compound & space group & case & measured & theory & result \\
\hline
TaB & P21/m & - & TaB (orthorhombic, Cmcm): density 14.2 g/cm³ (298 K) & r²SCAN & lattice parameter a 3.281 Å; b 3.157 Å; lattice parameter c 4.646 Å; calculated density 14.14 g/cm3; average nearest-neighbor distance 2.143 Å; mean interatomic distance between tantalum and its 7 nearest neighbouring atoms 2.427 Å \\
NbRhSi & Pnma & - & a = 6.376, b = 3.743, c = 7.283 Å (diffraction, on the paper's own axes) & r²SCAN & lattice parameter a 6.412 Å; b 3.747 Å; lattice parameter c 7.308 Å \\
ScAl2Si & P4/mmm & - & - & r²SCAN & lattice parameter a 3.937 Å; lattice parameter c 4.257 Å \\
AgAlTe2 & I-42d & - & a = 6.309, c = 11.85 Å (chalcopyrite, 298 K) & r²SCAN & lattice parameter a 6.375 Å; lattice parameter c 12.10 Å \\
BaMo3Se3 & P63/m & - & a = 9.07, c = 4.31 Å & r²SCAN & lattice parameter a 9.035 Å; lattice parameter c 4.505 Å; calculated density 6.904 g/cm3; average nearest-neighbor distance 2.760 Å; mean interatomic distance between molybdenum and its 10 nearest neighbouring atoms 2.700 Å \\
rhombohedral Ti$_2$VMo$_2$ & R-3m & - & - & r²SCAN & lattice parameter a 4.424 Å; lattice parameter c 13.62 Å; calculated density 7.304 g/cm3; average nearest-neighbor distance 2.649 Å; minimum nearest-neighbour distance 2.597 Å \\
trigonal BiSb$_5$Se$_2$Te$_7$ & P3m1 & P substitutional on Se ($\mathrm{P_{Se}}$) (3-fold site), 1 in 6 & - & r²SCAN+D3(BJ) & lattice parameter a 4.229 Å; lattice parameter c 30.24 Å; average distance from the impurity site to the 3 nearest atoms 2.657 Å; relative change in volume per atom -1.905 % \\
orthorhombic Ba$_4$Au$_3$Zn & Pmm2 & Ga substitutional on Zn ($\mathrm{Ga_{Zn}}$), 1 in 4 & - & r²SCAN & lattice parameter a 4.574 Å; b 4.888 Å; lattice parameter c 12.25 Å; average distance from the impurity site to the 2 nearest atoms 2.896 Å; relative change in volume per atom -0.049 % \\